[PET-OMAD-S+D3(BJ) (machine-learned potential)] β-silicon nitride: volume = 10.4 Å³ per atom [experiment: volume = 10.42 Å³/atom (diffraction)]
[DFT-PBEsol] In₂GaAlS₆ in Cm, +2% isotropic strain within the (010) plane: volume = 22.5 Å³ per atom
[WC] rhombohedral barium titanate in R3m: volume = 12.7 Å³ per atom [experiment: volume = 12.84 Å³/atom (diffraction)]
[DFT-PBEsol] In₆N₅P in P3m1: volume = 16.9 Å³ per atom
[DFT-PBE] rock salt scandium nitride in Fm-3m: volume = 11.5 Å³ per atom [experiment: volume = 11.46 Å³/atom (diffraction)]
[PET-OMat-S (machine-learned potential)] Cu₃Si (tricopper silicide) in Fm-3m: volume = 12.0 Å³ per atom
[DFT-PBEsol] La2TiO5 in Pnma: volume = 15.1 Å³ per atom [experiment: volume = 15.32 Å³/atom (diffraction)]
[rev-vdW-DF2] Hf₃VC₄ in Pm-3m: volume = 11.6 Å³ per atom
[vdW-DF-cx] moncheite (platinum ditelluride): volume = 25.2 Å³ per atom [experiment: volume = 24.43 Å³/atom (diffraction)]
[DFT-PBEsol] Mg₄CdZnO₆ in P2/m, under an applied pressure of 8 GPa: volume = 9.6 Å³ per atom
[MACE-MPA-0 (machine-learned potential)] InGa2AlO6 in R3, +1.5% biaxial strain in the (0001) plane: volume = 10.5 Å³ per atom
[DFT-PBEsol] Ag₂HgSiO₄ in Pc, [010] axis strained uniaxially by +1.6%: volume = 14.0 Å³ per atom
[DFT-PBEsol] Pt₅Rh₃ in I4/mmm, -0.5% isotropic strain within the (001) plane: volume = 14.4 Å³ per atom
[PBE+D3(BJ)] InGaSe2 in P63mc: volume = 26.8 Å³ per atom
[MACE-MPA-0 (machine-learned potential)] Mg₃Zn₂O₅ in R-3m: volume = 9.9 Å³ per atom
[PET-OMat-S (machine-learned potential)] Si₄C₃Ge in Amm2, [001] axis strained uniaxially by +2%: volume = 13.0 Å³ per atom